Computed values

r2SCAN+rVV10 predicts that IrLuF6 (R-3) has a volume of 13.7 Å³ per atom. r²SCAN gives Cu2SnS3 (Cc) a first-step gravimetric O2 capacity of 1.4 %. GGA-PBE predicts that BeCr2O4 (Fd-3m) has a volumetric mass density of 4.73 g/cm3 and a cohesive energy (E_coh) of 5.65 eV atom⁻¹. In the lab, BeCr2O4 (Pnma) shows a density of 4420 kg/m³, or 4.42 g/cm³. PBE0 predicts that lithium orthosilicate (P-43n) has a heat of formation of -2.39 eV atom⁻¹. Experiment gives Li4SiO4 (P21/m) a formation enthalpy of -552.5 kcal/mol, or -2.662 eV/atom (298 K). r²SCAN predicts that Cs2LiYSb2 (P-4m2) has a heat of formation of -0.91 eV atom⁻¹. r²SCAN gives Ta2VIr3 (P63/mmc) a volume of 15.5 Å³ per atom. r2SCAN+rVV10 predicts that Hg4CsP3 (P4/mmm) has a net magnetic moment μ of 0.00 μB/atom. HSE gives CrFe3O6 (Pc) a maximum local magnetic moment of 3.93 Bohr magnetons, a μ_0M_s of 0.00 T and a min(E_non-FM) − EFM of -187 meV per magnetic atom. GGA-PBE gives ordered W0.5Mo0.5C (P6_3/mmc) a net magnetic moment μ of 0.00 μB/atom. r2SCAN+rVV10 gives WOI3 (P4_2/mnm) a volume of 29.3 Å³ per atom. r²SCAN predicts that NaBiO2 (C2/c) has an elastic shear modulus of 24.7 GPa and an E-modulus of 63 GPa. optB86b-vdW predicts that vacancy-ordered double perovskite rubidium hexabromopalladate has a net magnetic moment μ of 0.00 μB/atom. HSE predicts that CsCdP (P4/nmm) has a theoretical band gap Eg of 1.06 eV. r2SCAN+rVV10 gives Cs2PbTeO6 (Fm-3m) a net magnetic moment μ of 0.00 μB/atom. r²SCAN predicts that double perovskite RuMgLa2O6 has a spin polarisation of the current along its most favourable direction of 0.0 %, a maximal altermagnetic spin-splitting energy of 0.00 eV, an avg. altermagnetic splitting ΔE_avg of 0.000 eV and an altermagnetic (AM) stabilisation energy ΔE = min(E_non-AM) − min(EAM) of -8.4 meV per magnetic atom. r2SCAN+rVV10 gives LuAgBr4 (P2/c) a heat of formation of -1.49 eV atom⁻¹. r²SCAN gives MnTlS2 (C2/m) a theoretical minimum vertical gap between the valence and conduction bands of 0.26 eV. r2SCAN+rVV10 predicts that KReI6 (P-1) (remark: the magnetic order is undecided) has a maximum local magnetic moment of 1.84 Bohr magnetons, a μ_0M_s of 0.08 T, an absolute value of the spin polarization at EF of 32 % and a min(E_non-FM) − EFM of 3.2 meV per magnetic atom. r²SCAN predicts that InPt2Gd (P6_3/mmc) (remark: the magnetic order is undecided) has a net magnetic moment μ of 1.80 μB/atom. GGA-PBE gives ScCeSi (I4/mmm) an elastic shear modulus of 32 GPa and an E-modulus of 81 GPa. r2SCAN+rVV10 predicts that bismuth tellurochloride (P6_3mc) has a bulk modulus of 24 GPa. Experiment gives BiTeCl (P63mc) a bulk modulus of 29 GPa (hexagonal layered low-pressure phase, high-pressure powder XRD). HSE predicts that OsLa3I3 (I4_132) has a theoretical band gap Eg of 0.00 eV. r²SCAN gives Sr2Au6Zn3 (R-3c) a volume of 20.5 Å³ per atom. GGA-PBE predicts that Mo2VC3 (P6_3/mmc) has a bulk modulus of 327 GPa.